How well do first-principles methods describe Zn(H2PO2)2·H2O (P21/c)?

### Volume
| source | value | notes |
|---|---|---|
| measured | 10.27 Å³/atom | diffraction |
| r2SCAN meta-GGA | 10.27 Å³/atom | calculated |